Computed values

- Al4P3Sb in P-43m, #215, +2% uniaxial strain along [001]: PBE computed energy gap 0.55 eV
- zinc blende CdS in F-43m, #216: r2SCAN mean atomic volume 25.3 Å^3/atom; vs expt.: volume 24.81 Å³/atom (diffraction)
- AlCoMnNi in P4mm, #99: SevenNet-l3i5 (machine-learned potential) bulk modulus B 177 GPa
- B2FeNi3 in Fmm2, #42, +3% uniaxial strain along [010], other dimensions held: AM05 (remark: not the ground state) total magnetic moment per atom 0.37 Bohr magnetons per atom
- Ba2O6RuSn in Fm-3m, #225: PBEsol density ρ 7.253 g/cc, mean nearest-neighbour distance 2.186 Å, a 8.147 Å, mean bond length between the Ba site and its 8 nearest neighbours 2.880 Å
- Ge2N4Si in I-42d, #122, -1% biaxial strain in the (001) plane: HSE06@PBE computed Eg (direct) 4.338 eV
- CuPt2Zn in Fm-3m, #225: LDA ⟨vF⟩ 10.09 10⁵ m/s
- SSe3Zn4 in Pmm2, #25: rev-vdW-DF2 N(E) within ~0.2 eV of EF 0.163 states/eV per atom
- Cd7S6Se in R3m, -1.5% biaxial strain in the (0001) plane, other dimensions held: PET-OMAD-S (machine-learned potential) ΔE vs. the undeformed cell 4.852 meV/atom, mean in-plane stress (negative in compression) -2.117 GPa
- PdPtSe4 in P2_1/c, #14, +1.6% uniaxial strain along [001], other dimensions held: PBEsol ΔE vs. the undeformed cell 3.033 meV/atom, σ (uniaxial, tension positive) 3.004 GPa
- CoNiAl2 in P4/mmm, at 4.5 GPa: PBEsol wavenumber of the lowest-lying optical phonon at the Brillouin zone centre (negative if imaginary) 195.8 1/cm
- Co8Fe2MnNi in Cmm2, #35: MEAM (force field) mean atomic volume 11.3 Å^3/atom